First-principles data

Al$_4$Pt$_2$TiW (space group #25), neutral antisite Pt on the Al sublattice (Pt$_{\mathrm{Al}}$) (site 4 of 4), 32 atoms/cell by rev-vdW-DF2 -> density of states within about 0.4 eV of the Fermi level 0.634 states/eV per atom
stannite-type CdCu$_2$SiTe$_4$ by AM05 -> calculated widest gap near the Fermi level 0.360 eV, calculated gap between filled and empty levels 0.360 eV
In$_3$Se$_8$Sn$_3$ (space group #166), Te at the Se position (Te$_{\mathrm{Se}}$) (next to 1 In and 3 Sn), on 1 of 16 sublattice sites by DFT (LDA) -> density of states within about 0.4 eV of the Fermi level 0.408 states/eV per atom
FeIrRhSc (space group #216) by PBEsol+DMFT -> largest lasting moment of a d shell in the paramagnet 2.967 μB, largest instantaneous moment of a d shell 3.095 μB
LaTlInBiSe4 (space group P2/m) by DFT-r2SCAN -> density 6.565 g/cm³, mean distance to the nearest neighbour 3.064 Å, lattice constant a 7.513 Å, lattice constant b 4.332 Å, lattice constant c 8.039 Å, β of the conventional cell 108.1 °
TiCo3 (space group R-3m) by DFT-r2SCAN (remark: doubtful) -> volume 11.6 Å³ per atom [expt.: TiCo3 (Pm-3m): volume = 11.38 Å³/atom (diffraction)]
InPd$_3$ (space group #221) by DFT-r2SCAN -> lattice constant a 4.005 Å, density 11.22 g/cm³, mean distance to the nearest neighbour 2.832 Å, mean distance from Pd to its 12 nearest neighbours 2.832 Å
ordered Sn$_{0.25}$Si$_{0.75}$ (space group #156), neutral vacancy on the Si sublattice (V$_{\mathrm{Si}}$) (site 5 of 9), 48 atoms/cell by DFT-r2SCAN -> density of states within about 0.4 eV of the Fermi level 0.120 states/eV per atom
Co10NiCu (space group P3m1), Ru substituting for Co (site 2 of 10), 3.33% Ru by DFT-PBEsol -> density of states within about 0.4 eV of the Fermi level 1.016 states/eV per atom, spin polarisation near the Fermi level -39.93 %, net spin moment of the cell 46.89 μB, largest spin moment on one atom 1.678 μB
Cl$_6$Cs$_2$Ta (space group #164) by DFT-r2SCAN -> elastic constant C33 24.47 GPa, elastic constant C44 5.44 GPa, Poisson's ratio (Hill average) 0.279, longitudinal speed of sound in a polycrystal 2.546 km/s, transverse speed of sound in a polycrystal 1.410 km/s, elastic Debye temperature 150.1 K
Cr$_4$V$_5$Zn(101) slab (space group #123), film thickness 5.7 Å by HSE12s -> work function 3.78 eV
AgCa$_2$NRh (space group #123) by r2SCAN+SOC -> volume 19.1 Å³ per atom
ordered Cd$_{0.75}$Hg$_{0.25}$Se (space group #26), neutral antisite Hg on the Cd sublattice (Hg$_{\mathrm{Cd}}$) (site 1 of 2), 32 atoms/cell by DD-r2SCANH -> calculated widest gap near the Fermi level 1.202 eV, calculated gap between filled and empty levels 1.202 eV
O$_5$Sc$_2$Si (space group #141) by mBJ -> mean electron mass 0.97 electron masses
Cu3AlGa2Te6 (space group P31m) by SCAN (remark: doubtful: it includes the strain energy of another functional's geometry) -> energy of formation -0.24 eV per atom
double perovskite InO$_6$ReSr$_2$ by BLYP -> calculated band gap 0.00 eV
ordered Hf$_{0.5}$Ti$_{0.5}$Pd$_2$Al(11-20) slab (space group #187), film thickness 10.6 Å by HISS (remark: doubtful: it includes the strain energy of another functional's geometry) -> surface energy 1.95 J/m²
epsilon carbide (CFe$_3$) by LDA+U -> density of states within about 0.4 eV of the Fermi level 0.555 states/eV per atom, spin polarisation near the Fermi level -63.20 %, largest spin moment on one atom 2.761 μB
Co$_2$Sc(10-10) slab (space group #194), film thickness 12.4 Å by DFT-HSE06 (remark: doubtful: it includes the strain energy of another functional's geometry) -> surface energy 1.57 J/m²
ZrHf2S (space group Cmcm) by DFT-PBEsol -> bulk modulus 137 GPa
A15 IrNb$_3$, Si at the Ir position (Si$_{\mathrm{Ir}}$), on 1 of 8 sublattice sites by DFT-PBEsol -> substitution energy 0.01 eV
MnPt7Si2 (space group I4/mmm), (100) surface, 7.9 Å film by DFT-HSE06 (remark: not the ground state) -> calculated band gap 0.00 eV
GaRu$_2$Sc$_4$Zn (space group #166) by DFT-PBEsol -> elastic constant C33 198.2 GPa, elastic constant C44 38.73 GPa, Poisson's ratio (Hill average) 0.341, longitudinal speed of sound in a polycrystal 5.325 km/s, transverse speed of sound in a polycrystal 2.616 km/s, elastic Debye temperature 341.0 K
Mg$_6$Sr$_2$Zn$_3$ (space group #189) by DFT-PBEsol (remark: without LO-TO splitting) -> top optical phonon 251 cm⁻¹
rock-salt SnTe (space group Fm-3m), Bi substituting for Te, 1 in 16 by SCAN+rVV10 (remark: doubtful: it includes the strain energy of another functional's geometry) -> substitution energy 0.78 eV
GeNNiSr(100) slab (space group #129), film thickness 3.8 Å by DFT-HSE06 -> calculated band gap 0.00 eV
InNSc$_2$(001) slab (space group #63), film thickness 4.5 Å by HSE12 -> calculated band gap 0.00 eV
Na$_2$ScSe$_4$Y (space group #10) by DFT-HSE06 -> calculated band gap 2.44 eV
In3GaAs2Sb2 (space group Fmm2) by PET-MAD-S 1.6 (machine-learned potential) -> bulk modulus 50 GPa
hexagonal close-packed Ni(11-20) slab, film thickness 7.3 Å by DFT (LDA) -> work function 4.90 eV [expt.: Ni (Fm-3m): work function = 5.2 eV (typical value)]
Ta$_5$W$_3$(110) slab (space group #123), film thickness 11.4 Å by DFT-r2SCAN -> surface energy 2.90 J/m²
Ba$_2$CuO$_6$U (space group #87), H at the O position (H$_{\mathrm{O}}$) (4-fold site), on 1 of 18 sublattice sites by DFT-HSE06 (remark: doubtful) -> calculated widest gap near the Fermi level 0.892 eV